Computed values

Compound & Space group & Case & measured & Functional & Result \\
\hline
orthorhombic P4 Sc3 Zr1 & #65 & slab: large & - & RPBE & DFT-RPBE adsorption energy E_ads of O 0.41 eV \\
tetragonal Be2 O7 Si1 Y2 & #113 & - & - & PBEsol, at the ground state's structure & Ce(III) 5d level depth below EC (est.) 0.76 eV \\
Zn3BeAl8O16 & P-4m2 & - & - & r2SCAN & formation energy per atom -2.96 eV per atom \\
orthorhombic ordered Ta₀.₅Nb₀.₅B & #38 & - & - & r2SCAN & computed band gap 0.00 eV \\
rhombohedral Cu1 O3 Ta1 & #167 & - & - & r²SCAN+U & net magnetization 0.00 μ_B/atom \\
rhombohedral Cd1 O2 Tl2 & #166 & - & - & r2SCAN & formation energy per atom -0.89 eV per atom \\
hexagonal Ba1 Be3 O4 & #190 & - & - & r2SCAN & formation energy per atom -2.94 eV per atom \\
orthorhombic ordered Sn₀.₅Ge₀.₅Te & #26 & - & - & r²SCAN+rVV10 & mean atomic volume 30.2 Å3/atom \\
GeS & Cmcm & - & - & r²SCAN+rVV10 & G-modulus 20 GPa; Young's modulus E 49 GPa \\
tetragonal Ba1 Pt1 Zn1 & #129 & - & - & r2SCAN & mean atomic volume 25.2 Å3/atom \\
triclinic Bi7 I1 La8 O32 & #1 & - & - & r2SCAN & formation energy per atom -2.10 eV per atom \\
orthorhombic Co1 La1 O3 & #62 & - & Co1 La1 O3 (R-3c): formation enthalpy -1232 kJ/mol, or -2.554 eV/atom (powder, 298.15 K, acid solution calorimetry) & r²SCAN+U & formation energy per atom -2.54 eV per atom \\